When fluorite-type CoSi2 [#225] (-1% biaxial strain in the (111) plane) is calculated with CHGNet 0.3.0 (machine-learned potential), the energy relative to the unstrained cell is 1.294 meV/atom and the mean in-plane stress, positive in tension is -1.614 GPa. We ran hybrid DFT (HSE06) on K2CdSiS4 [#5] and found that its bulk modulus is 29 GPa. When CdZn4Se4Te [#8] is calculated with DFT (PBEsol), the volume is 24.5 Å³ per atom. When CsBrCl2 [#166] is calculated with DFT-LDA, the bulk modulus is 20 GPa. We ran rMS-RPBEl on CaLaPd [#107] and found that its formation energy is -0.45 eV per atom. When VB2 [#194] is calculated with DFT (PBEsol), the volume is 8.2 Å³ per atom. Experiment gives VB2 (P6/mmm) a volume of 7.82 Å³/atom (diffraction). When InSiS3 [#12] is calculated with rVV10, the hole mass (harmonic mean over directions) is 1.157 m_e, the shear modulus (Hill average) is 16.26 GPa, the Young's modulus (Hill average) is 41.22 GPa, the highest zone-centre vibration of the computed cell is 575.4 cm⁻¹ and the Poisson's ratio (Hill average) is 0.268. When Hf2TaNbC4 [#10] is calculated with DFT (r2SCAN), the mean distance from the Hf site to its 6 nearest neighbours is 2.300 Å. We ran DFT (PBEsol) on In4GaP4As [#119] (at 0.5 GPa) and found that its volume is 24.6 Å³ per atom. We ran hybrid DFT (HSE06) on HfIn2Tl [I-4m2] and found that its elastic Debye temperature is 226.6 K. When Ta2VRu3Co3Pt3 [P-1] is calculated with DFT (PBEsol), the formation energy is -0.39 eV per atom. We ran DFT (PBEsol) on HgZn3STe3 [#160] (on the lattice of HgCd3STe3) (remark: without LO-TO splitting) and found that its highest zone-center phonon frequency is 257 cm⁻¹. We ran DFT (PBEsol) on YScAu [I4mm] and found that its resistivity times mean free path, ρλ (mean over directions) is 12.04 10⁻¹⁶ Ω m², its resistivity times mean free path, ρλ (in the basal plane) is 11.44 10⁻¹⁶ Ω m², its resistivity times mean free path, ρλ (along c) is 13.46 10⁻¹⁶ Ω m², its Poisson's ratio (Hill average) is 0.336, its longitudinal speed of sound in a polycrystal is 3.544 km/s and its transverse speed of sound in a polycrystal is 1.763 km/s. When ordered Rb0.8Li0.2I [#166] is calculated with r2SCAN+SOC (remark: doubtful: it includes the strain energy of another functional's geometry), the formation energy is -1.73 eV per atom. When ordered Mg0.5Zn0.5Sc [#99] is calculated with HSEsol+SOC, the density of states within about 0.2 eV of the Fermi level is 0.605 states/eV per atom and the mean Fermi velocity is 4.613 10⁵ m/s. When Bi8Te9S3 [Pm] is calculated with rVV10, the mean electron effective mass is 0.23 electron masses.